Simulation summary

Al2Ni3Co in P2/m was studied in PBEsol, where its magnetization M equals 0.27 μB/atom. Within HSE12s, Al2InCu3 in P4/mmm is found to have an atomic volume of 14.9 A^3/atom. Within N12, GaScCu2Se4 in I-42m is found to have an incompressibility of 63 GPa. Within LDA, Zn3Cd2S3Se2 in Imm2 (+1% biaxial strain in the (010) plane) is found to have an atomic volume of 22.3 A^3/atom. Si2CN4 in Aea2 was studied in r2SCAN+D3(BJ)-ATM (remark: without LO-TO splitting), where its maximum zone-center phonon frequency (no LO-TO splitting) equals 2340 cm⁻¹. Within HSE06, Sr2SeS in P4/mmm (remark: doubtful: it includes the strain energy of another functional's geometry) is found to have a SrS–SrSe mixing energy (Fm-3m endmembers as reference) of 14.37 meV/atom. Within PET-MAD-S 1.6+D3(BJ) (machine-learned potential), Rb2K2AgF5 in C2/m is found to have a lowest ω_opt(Γ) (< 0 if imaginary) of 48.85 cm⁻¹. Within PET-OMat-S (machine-learned potential), GaAlNaLiS4 in I-4 is found to have a ΘD (elastic) of 311.0 K. Within HSE06, InPO4 (indium orthophosphate) in Cmmm (+3.6% shear strain between [010] and [100]) is found to have a nearest-neighbor distance averaged over all atoms of 1.762 Å, a minimum first-shell distance around P of 1.625 Å and a maximum distance from P to its first-shell neighbors of 1.816 Å. Si6C3Sn2Ge in Fmm2 was studied in SG4, where its atomic volume equals 17.6 A^3/atom. Within PET-OMat-S (machine-learned potential), AlCr5 in P4/mmm (remark: without LO-TO splitting) is found to have a maximum zone-center phonon frequency (no LO-TO splitting) of 348 cm⁻¹. Within DSH, Bi2SrBaS5 in Cm is found to have a calculated band gap Eg of 2.31 eV. Within HISS+SOC, rock-salt lanthanum monoxide in Fm-3m (+3% biaxial strain in the (001) plane, other dimensions held) is found to have a calculated band gap Eg of 0.00 eV. In experiments on unstrained LaO (NaCl type, Fm-3m), the band gap is 0 eV (metallic, no gap). Within MACE-MPA-0+D3(BJ) (machine-learned potential), AgCaSeCl in R-3m (+1.5% biaxial strain in the (0001) plane) is found to have an atomic volume of 24.3 A^3/atom. Within LDA, Cr3Si (trichromium silicide) in Pm-3n is found to have a N(E) within ~0.2 eV of EF of 0.661 states/eV per atom. Within PBEsol+D3(BJ), Cu2GeTe3 in Imm2 (-1% biaxial strain in the (010) plane) is found to have a N(E) within ~0.2 eV of EF of 0.179 states/eV per atom. Within WC, VPd2Pt in P4/mmm is found to have a magnetization M of 0.30 μB/atom. TiVTa2C4 in P2/m was studied in HSE06, where its enthalpy of formation equals -0.77 eV atom⁻¹. Within AM05, Ni5SiAs in P4/mmm is found to have a N(E) within ~0.2 eV of EF of 0.556 states/eV per atom. Within PET-OMAD-S (machine-learned potential), Ta3C2 in R-3c is found to have an atomic volume of 12.6 A^3/atom. Within r²SCAN, Nd2Ru2GeSi in P4mm (at 4 GPa) (remark: doubtful: the cell isn't fully relaxed) is found to have an atomic volume of 20.1 A^3/atom. Within AM05, SnCd4S5 in I4/mmm is found to have a N(E) within ~0.2 eV of EF of 0.124 states/eV per atom. Zn3CdBe3Te7 in R3m was studied in r²SCAN, where its atomic volume equals 26.9 A^3/atom. Within r²SCAN, Na2AuCl in Fm-3m is found to have an atomic volume of 22.4 A^3/atom. Within MS0, Pt7Ir in Fm-3m is found to have a N(E) within ~0.2 eV of EF of 1.666 states/eV per atom. GeTe3 in P4/mmm was studied in SCAN, where its atomic volume equals 29.2 A^3/atom. Sc4O4I3Br in Cm was studied in r2SCAN+D3(BJ)-ATM (remark: doubtful: the cell and its end members may not have kept one structure), where its ScOI–ScOBr mixing energy (C2/m endmembers as reference) equals -6.091 meV/atom. AgYS2 in C2/m was studied in PET-OMAD-S (machine-learned potential), where its atomic volume equals 22.4 A^3/atom. Within PBEsol, BiCuS2 in Pnma (-2.4% uniaxial strain along [001]) is found to have a lowest ω_opt(Γ) (< 0 if imaginary) of 25.53 cm⁻¹, a mean κ_lat (T = 300 K) of 2.639 W m-1 K-1 and a directionally averaged lattice thermal conductivity at 300 K without isotope scattering of 2.643 W m-1 K-1. When unstrained BiCuS2 (Pnma) is measured, the thermal conductivity is 0.5 W/(m K) (300 K). NiPtSi4 in R-3m was studied in r²SCAN, where its electron-phonon resistivity at 300 K equals 19.3 micro-ohm cm. BiPbO2F in P21/m (-1.5% uniaxial strain along [001]) was studied in r²SCAN, where its maximum distance from O to its first-shell neighbors equals 2.468 Å. VWGe2Si2 in Cm was studied in optB88-vdW, where its N(E) within ~0.2 eV of EF equals 0.362 states/eV per atom.